Crystal & Symmetry & Case & Functional & Remark & Computed smallest valence-to-conduction band separation at the same k-point [eV] & experiment \\
\hline
CdSiP$_{2}$ (cadmium silicon phosphide) & I$\bar{4}$2d & geometry optimized with r2SCAN & G₀W₀@r²SCAN & - & 2.17 & smallest direct gap = 2.71 eV (300 K, reflectance spectra) \\
BiSeI (bismuth selenoiodide) & Pnma & at the r2SCAN+rVV10 geometry & B3LYP & it relaxed far from the starting structure & 2.56 & BiSeI (Pnma): smallest direct gap = 1.39 eV (film, room-temperature photoluminescence peak) \\
BaCuSF (barium copper sulfur fluoride) & P4/nmm & geometry optimized with r2SCAN & mTASK & - & 2.61 & band gap = 3.2 eV (298 K, bulk sample, undoped) \\
AgTaO$_{3}$ (silver tantalate) & R3c & geometry optimized with r2SCAN & HSE06 with spin-orbit coupling & - & 3.42 & - \\
CsYTe$_{3}$O$_{8}$ & R$\bar{3}$ & - & SCAN & - & 3.80 & - \\
double perovskite Ba2MgWO6 & Fm-3m & on the r2SCAN structure & G₀W₀@r²SCAN & - & 4.92 & - \\
Bi$_{12}$TiO$_{20}$ & I23 & - & r²SCAN, corrected for spin-orbit coupling & - & 2.84 & - \\
Ba$_{3}$ThSe$_{7}$ & Imm2 & at the r2SCAN+rVV10 geometry & DD-RSH-CAM with spin-orbit coupling & - & 2.15 & - \\
diamond cubic Si & Fd-3m & on the r2SCAN structure & PBE0 & - & 3.96 & smallest direct gap = 3.45 eV (diamond, single crystal, onset of direct transitions) \\
Cu2MgSiS4 & Pmn21 & - & vdW-DF3-opt2 & - & 1.68 & band gap = 3.2 eV (orthorhombic) \\
α-cesium lead chloride & - & - & MS2 & - & 2.22 & - \\
NaInSe$_{2}$ & R$\bar{3}$m & geometry optimized with r2SCAN & B3LYP & - & 2.37 & - \\
FeGe(OH)$_{6}$ & P1 & - & r²SCAN0 & - & 4.65 & - \\
cubic rubidium borohydride & F$\bar{4}$3m & - & PBE0 & - & 8.23 & - \\
Tl$_{2}$CeP$_{2}$S$_{7}$ & P2$_{1}$/c & at the r2SCAN+rVV10 geometry & DFT-HSE06 & - & 3.13 & - \\
orthorhombic Sb2Se3 & Pnma & - & BLYP & it relaxed far from the starting structure & 1.01 & smallest direct gap = 1.17 eV (orthorhombic, 298 K) \\